Calculated properties

Te6O11Cl2 (space group Cmcm), Cl vacancy | the study of a defect in DD-RSH-CAM (with r2SCAN+rVV10's lattice and size correction) | defect's donor level by DD-RSH-CAM, below the conduction-band bottom: 1.31 eV | defect's acceptor level by DD-RSH-CAM, above the valence-band top: 3.66 eV | defect's deepest level by DD-RSH-CAM, from the nearer band edge: 1.31 eV
HfCuSi (space group Pnma), (210) surface | DFT-r2SCAN | adsorption energy of F by r2SCAN: -2.132 eV
Cu2InGaSeS3 (space group P1) | a search for surface states (r2SCAN) (remark: may differ on a face or cut of like energy) | theoretical reach of empty surface states into the gap: 0.00 eV | theoretical reach of filled surface states into the gap: 0.00 eV | theoretical part of the gap that surface states fill: 0.00 eV
Sc4HgS2 (space group Cmcm), (011) surface | r2SCAN+rVV10 | surface energy: 1.38 J/m2
Sn15TaTe16 (space group R3m, No. 160) | r2SCAN+rVV10 | volume: 31.3 Å³/atom
RuCd8Ge7P16 (space group I-4, No. 82) | r2SCANh | formation energy: -0.17 eV/atom
HfZrN2 (space group P4/mmm, No. 123) | DFT-r2SCAN | formation energy: -1.91 eV/atom
Ba(N3)2 (space group P21/m) | r2SCAN+rVV10 | volume: 15.9 Å³/atom
(001)-oriented Ag2Al2Te3S surface (space group C2, No. 5) | r2SCAN+rVV10 | surface energy: 0.48 J/m2
VO (space group Pmmn) | DFT-HSE06 | net magnetic moment: 0.00 μB/atom
(11-22)-oriented Ta2V3Ge surface (space group P6_3/mmc, No. 194) | DFT-r2SCAN | surface energy: 2.55 J/m2
Hf7Pd16CuSn8 (space group Fm-3m, No. 225) | DFT-r2SCAN | density: 11.81 g/cm³ | energy above competing phases: 65 meV/atom | cohesive energy: 5.04 eV/atom | states at Fermi level: 0.33 per eV per atom
(103)-oriented ZrNb2C2 surface (space group Immm, No. 71) | DFT-r2SCAN | work function: 3.81 eV
Rb2MoAs2O9 (space group P-1, No. 2) | r2SCAN+rVV10 | formation energy: -1.85 eV/atom
SiC6P2H18Cl4 (space group P21/c), (110) surface | r2SCAN+rVV10 | surface energy: 0.15 J/m2
(20-1)-oriented CaMg11Al surface (space group C2/m, No. 12) | DFT-r2SCAN | surface energy: 0.78 J/m2
(010)-oriented PuNbO4 surface (space group C2/c, No. 15) | DFT-r2SCAN | semilocal electron affinity: 3.96 eV | semilocal ionisation energy: 4.68 eV
hexagonal caesium cadmium bromide | r2SCAN+rVV10 | shear modulus: 5 GPa | Young's modulus: 15 GPa; vs expt.: shear modulus = 4.5 GPa (hexagonal, G44 = G55 component)
Fe2WO6 (space group P42/mnm) | DFT-r2SCAN | volume: 10.6 Å³/atom; vs expt.: Fe2WO6 (Pbcn): volume = 10.59 Å³/atom (diffraction)
double perovskite Ba2MgWO6 (space group Fm-3m) | DFT-r2SCAN | shear modulus: 82 GPa | Young's modulus: 205 GPa
titanite-type CaAlSiO4F | a fit to the RPA's screening (on r2SCAN's bands) | inverse range of the screening: 1.47 Å⁻¹
Zr4AlSnC2 (space group P-6m2, No. 187) | DFT-r2SCAN | shear modulus: 94 GPa | Young's modulus: 230 GPa
uranium dodecaboride (space group Fm-3m, No. 225) | r2SCAN+rVV10 | bulk modulus: 234 GPa; vs expt.: bulk modulus = 249 GPa
TaNb4C4 (space group Cm, No. 8) | DFT-r2SCAN | theoretical band gap: 0.00 eV
Ca2InN (space group Cmcm, No. 63) | DFT-r2SCAN | volume: 21.9 Å³/atom; vs expt.: volume = 22.16 Å³/atom (diffraction)
Ta3W (space group Immm, No. 71), single germanium impurity atom | DFT-r2SCAN | heat of solution of Ge: -0.22 eV | heat of solution of Ge at saturation: 1.08 eV | change of volume by one atom of Ge: -0.6 Å³
La4ON2 (space group R-3m, No. 166) | r2SCAN+rVV10, for its lowest face | surface energy: 0.66 J/m² | work function: 3.31 eV
tetradymite-type Sb2Te2Se | DFT-HSE06 | theoretical band gap: 0.71 eV; vs expt.: band gap = 0.34 eV (296 K, optical transmission)
BaSn3O4 (space group P-62c, No. 190), nickel interstitial defect | r2SCAN, against HSE06's band edges | defect's donor level, below the conduction-band bottom: 1.51 eV | defect's deepest level, from the nearer band edge: 1.05 eV | defect's acceptor level, above the valence-band top: 2.05 eV
In2TeS5 (space group P1, No. 1) | DD-r2SCANH with spin-orbit coupling | excess of the least direct gap over the band gap by DD-r2SCANH: 0.19 eV
InAsTe3 (space group Cm), (10-1) surface | DFT-r2SCAN | surface energy: 0.17 J/m2
(010)-oriented K2ZnTe2 surface (space group Ibam, No. 72) | r2SCAN+rVV10 | surface energy: 0.22 J/m2